At the optB88-vdW level, VMnZn in I4mm, #107 shows a density of states N(E) averaged over approximately EF ± 0.2 eV of 0.564 states/eV per atom and an average electron speed at the Fermi level of 1.509 10⁵ m/s.

At the PBEsol level, CsVP2 in Fd-3m, #227 shows a density of states N(E) averaged over approximately EF ± 0.2 eV of 0.480 states/eV per atom, a VRH shear modulus G of 2.97 GPa, an E_Hill of 8.73 GPa, a C11 of 49.05 GPa, a C12 of 46.77 GPa and a C44 of 5.52 GPa.

At the SCAN level, CaGeC in P4/nmm, #129 shows a density of states N(E) averaged over approximately EF ± 0.2 eV of 0.233 states/eV per atom.

At the r2SCAN level, body-centered cubic gold shows a density of states N(E) averaged over approximately EF ± 0.2 eV of 0.271 states/eV per atom, an average electron speed at the Fermi level of 14.63 10⁵ m/s and an energy relative to fcc of 21.98 meV atom⁻¹.

According to HISS, Pb2CaSbBr2Cl in P4/mmm, #123 has a density of states N(E) averaged over approximately EF ± 0.2 eV of 0.087 states/eV per atom, a VRH shear modulus G of 15.05 GPa, an E_Hill of 39.37 GPa, a C11 of 74.53 GPa, a C12 of 17.62 GPa and a C13 of 12.14 GPa.

According to LDA, LiAlSn in F-43m, #216 (on the lattice of LiAlGe) has a density of states N(E) averaged over approximately EF ± 0.2 eV of 0.047 states/eV per atom, a VRH shear modulus G of 42.05 GPa, an E_Hill of 112.0 GPa, a C11 of 148.9 GPa, a C12 of 91.82 GPa and a C44 of 54.52 GPa.

At the r²SCAN+D3(BJ)-ATM+SOC level, Heusler ScCu2In in Fm-3m shows a density of states N(E) averaged over approximately EF ± 0.2 eV of 0.345 states/eV per atom and an average electron speed at the Fermi level of 6.210 10⁵ m/s.

In the lab, YCo4Ga (alloy, P6/mmm) shows an ordered moment of 1.6 μB (for Co, 2 K, powder neutron diffraction). According to r2SCAN, YCo4Ga in F-43m has a density of states N(E) averaged over approximately EF ± 0.2 eV of 1.098 states/eV per atom, a spin polarization around the Fermi energy of -49.12 % and a largest atomic spin magnetic moment of 1.834 μB.

At the r²SCAN+rVV10 level, 1T-palladium diselenide in P-3m1, #164 shows a density of states N(E) averaged over approximately EF ± 0.2 eV of 0.381 states/eV per atom and an average electron speed at the Fermi level of 5.342 10⁵ m/s.

At the HSE06 level, La3SnO in Pm-3m, #221 (-0.8% biaxial strain in the (001) plane) shows a density of states N(E) averaged over approximately EF ± 0.2 eV of 0.748 states/eV per atom, a strain energy per atom of 1.395 meV atom⁻¹ and a mean biaxial stress (tension positive) of -1.131 GPa.

According to r2SCAN, titanium(II) selenide in P-6m2, #187 has a density of states N(E) averaged over approximately EF ± 0.2 eV of 0.193 states/eV per atom and an average electron speed at the Fermi level of 2.271 10⁵ m/s.

At the optB88-vdW level, Pt2AuZn3 in P4/mmm, #123 shows a density of states N(E) averaged over approximately EF ± 0.2 eV of 0.265 states/eV per atom.

According to HSE06, ZrAu in P4/mmm, #123 (on the lattice of TiAu) has a density of states N(E) averaged over approximately EF ± 0.2 eV of 0.659 states/eV per atom and an average electron speed at the Fermi level of 7.510 10⁵ m/s.

At the r2SCAN level, ordered Zr0.5Ti0.5TaMo3 in Amm2, #38 (-1% biaxial strain in the (001) plane) shows a density of states N(E) averaged over approximately EF ± 0.2 eV of 0.813 states/eV per atom, a strain energy per atom of 3.257 meV atom⁻¹ and a mean biaxial stress (tension positive) of -3.160 GPa.

At the HISS level, YZn6Sb in P4/mmm, #123 (on the lattice of YPd6Sb) shows a density of states N(E) averaged over approximately EF ± 0.2 eV of 0.374 states/eV per atom.

According to BEEF-vdW, Ti4C2GeZn in P-6m2, #187 (on the lattice of Ti4C2GeSn) has a density of states N(E) averaged over approximately EF ± 0.2 eV of 0.537 states/eV per atom.